Formula; Space group; Functional; Remark; Formation enthalpy [eV atom⁻¹]; experiment
Al₃NiCo₂; #123; r2SCAN+rVV10; doubtful: it includes the strain energy of another functional's geometry; -0.59; -
Zn₃HgOTe₃; #160; SevenNet-l3i5 (machine-learned potential); -; -0.36; -
Hg₄Mg₂Se₃S₃; #1; HSE06; -; -0.69; -
ordered Ge₀.₅Sn₀.₅S₀.₅Se₀.₅; #8; MACE-MPA-0 (machine-learned potential); -; -0.33; -
Al3N2P; P3m1; PET-OMAD-S (machine-learned potential); -; -0.90; -
ZnHg₃PbTe₅; #160; r²SCAN; -; -0.26; -
Rb₂GeF₄Br₂; #139; PBEsol; -; -2.26; -
B₂NP; #122; PBEsol; -; -0.52; -
CdCl₃; #5; WC; doubtful: it includes the strain energy of another functional's geometry; -0.79; -
NiFeRe; #156; PBEsol; not the ground state; 0.16; -
RhIr₅; #123; HSE06; doubtful: it includes the strain energy of another functional's geometry; 0.00; -
NiSi; P4/nmm; r²SCAN; -; -0.41; NiSi (Pnma): formation enthalpy -86.3 kJ/mol, or -0.447 eV/atom
SnCu₂Pd₂; #107; LDA; -; -0.18; -
GaAl2P2As; P3m1; HSE06; doubtful: it includes the strain energy of another functional's geometry; -0.62; -
BeMg₃O₄; #8; MS0; -; -2.76; -
BiTl; #123; HSE06; doubtful: it includes the strain energy of another functional's geometry; 0.02; -
CuCs₅Sb₂; #166; PET-OMat-S+D3(BJ) (machine-learned potential); -; -0.34; -
AlGaTe₃; #9; r²SCAN; -; -0.47; -
Hf₂GeSb₃; #115; mBEEF; -; -0.49; -
ZrSi2C3; I-4m2; HSE06; doubtful: it includes the strain energy of another functional's geometry; -0.05; -
PbSrAs; #63; HSE06; doubtful: it includes the strain energy of another functional's geometry; -0.59; -
ordered In₀.₂₅Al₀.₇₅P₀.₅Sb₀.₅; #160; PBEsol; -; -0.21; -
TaHfN₂; #164; r²SCAN; -; -1.28; -
GaSnAgF₆; #149; optB88-vdW; doubtful: it includes the strain energy of another functional's geometry; -2.26; -
Bi4AsPSe3S; Cm; vdW-DF-cx; doubtful: it includes the strain energy of another functional's geometry; -0.23; -
GaAgHf₂; #225; PBEsol; -; -0.21; -
ordered YMn₂Sn₀.₅Si₁.₅; #38; MS-B86bl; -; -0.49; -
Zr₂HfSc; #123; PBEsol; -; 0.04; -
AlNi₂Zr; #194; WC; -; -0.64; -
ordered Mg₀.₅Cd₀.₂₅Zn₀.₂₅O; #111; SevenNet-0 (machine-learned potential); -; -1.93; -
ordered Mg₀.₅Hg₀.₂₅Zn₀.₂₅Te₀.₅Se₀.₅; #25; mBEEF; -; -0.80; -
Bi₂PtLa; #129; SevenNet-l3i5 (machine-learned potential); -; -0.73; -